Calculated properties

- sapphire (alumina): GW (G0W0@PBE) theoretical smallest direct gap 8.837 eV; vs experiment: band gap 8.8 eV (α, 300 K)
- BiSeBr (bismuth selenobromide) (#62), using the BiSBr cell parameters: rVV10 theoretical smallest direct gap 1.488 eV; vs experiment: BiSeBr (Pnma): smallest direct gap 1.54 eV (film, room-temperature photoluminescence peak)
- CdZnTe2 (P3m1): DFT (PBEsol) theoretical smallest direct gap 0.711 eV
- HfSe3, sheet, on the lattice of HfTe3: HSE06 hybrid DFT theoretical smallest direct gap 1.496 eV
- SnGe2Se3 (#139): r2SCAN meta-GGA (remark: doubtful: the gap is so narrow that the bands may be crossed or inverted) theoretical smallest direct gap 0.131 eV
- cubic BaF2 (Fm-3m): HSE06 hybrid DFT theoretical smallest direct gap 8.842 eV; vs experiment: smallest direct gap 11.0 eV (far-UV reflectance)
- MgKSb (#129): GW (G0W0@PBE) theoretical smallest direct gap 1.960 eV
- Cd2SSe (P-4m2): HSE06 hybrid DFT theoretical smallest direct gap 1.829 eV
- CdPbS2 (#8): HSE06@PBE theoretical smallest direct gap 1.925 eV
- TiSiC2 (#156), using the NbSiC2 cell parameters: optB88-vdW theoretical smallest direct gap 1.367 eV
- PtHfS2Se2, two-dimensional crystal, in-plane εxx = εyy = +1.6%: r2SCAN meta-GGA theoretical smallest direct gap 1.301 eV
- Pb3STe2 (#139), +1.2% [001] uniaxial strain: DFT (PBE) theoretical smallest direct gap 0.303 eV
- ordered Ge1.5Si1.5N4 (#6): rev-vdW-DF2 theoretical smallest direct gap 3.195 eV
- InYN2 (#141): DFT-LDA theoretical smallest direct gap 1.398 eV
- Al2BN3, two-dimensional crystal, in-plane εxx = εyy = -1%: HSE06@PBE theoretical smallest direct gap 4.428 eV
- HgS (mercury sulfide) (#186): PBE0 theoretical smallest direct gap 0.894 eV; vs experiment: HgS (hexagonal, P3121): band gap 2.0 eV (300 K)
- YScInN3 (P3m1), +3.6% shear strain between [11-20] and [0001]: DFT (PBEsol) theoretical smallest direct gap 1.966 eV
- willemite-II silicon nitride (#220), pressure: 6 GPa: GFN1-xTB (tight binding) theoretical smallest direct gap 4.964 eV; vs experiment: Si3N4 (c (cubic), Fd-3m) at ambient pressure: band gap 4.8 eV
- HgBrI (#115): HSE06@PBE theoretical smallest direct gap 1.767 eV; vs experiment: HgBrI (alloy, Cmc21): band gap 2.7 eV (approximate absorption edge from UV-vis diffuse reflectance)
- ordered Cd0.5Hg0.5Te (#156), -2% [11-20] uniaxial strain: r2SCAN meta-GGA (remark: doubtful: the gap is so narrow that the bands may be crossed or inverted) theoretical smallest direct gap 0.129 eV
- ordered W0.5Mo0.5O3 (#11), -1.5% [001] uniaxial strain: DFT (PBE) theoretical smallest direct gap 0.185 eV
- Ba2SbNbO6 (#38): HSE06@PBE theoretical smallest direct gap 1.803 eV
- GeBiSbS4 (#160), biaxial ε∥ = +1%, (0001) plane: rev-vdW-DF2 theoretical smallest direct gap 0.258 eV
- 2H-SnS2 (P-3m1): HSE06@PBE theoretical smallest direct gap 2.592 eV; vs experiment: smallest direct gap 2.88 eV (optical measurement)
- Cs2CuInCl6 (Fm-3m): PBE+U theoretical smallest direct gap 0.487 eV
- TiMg2GeO6 (#146): DFT (PBE) theoretical smallest direct gap 3.210 eV
- ordered Hg0.2Cd0.4Zn0.4S (#160), biaxial ε∥ = +1%, (0001) plane: DFT (PBEsol) theoretical smallest direct gap 0.578 eV
- GeC2O6 (#21): DFT (PBEsol) theoretical smallest direct gap 4.272 eV
- CsH2SbO4 (P21): PBE+D3(BJ) theoretical smallest direct gap 2.774 eV
- Na3AsSe3 (#198), biaxial ε∥ = +2.4%, (001) plane: HSE03 theoretical smallest direct gap 2.664 eV
- 1T-tin diselenide (#164), (0001) plane strained biaxially by +2%, remaining dimensions unchanged: PW91 theoretical smallest direct gap 0.465 eV; vs experiment: unstrained SnSe2 (CdI2 type, P-3m1): smallest direct gap 1.62 eV (single crystal, 300 K, forbidden direct transitions, optical absorption edge)
- In2Ge2O7 (Fd-3m), +3.6% biaxial strain in the (001) plane, other dimensions held: DFT (PBEsol) theoretical smallest direct gap 0.600 eV; vs experiment: unstrained In2Ge2O7 (C2/m): band gap 4.43 eV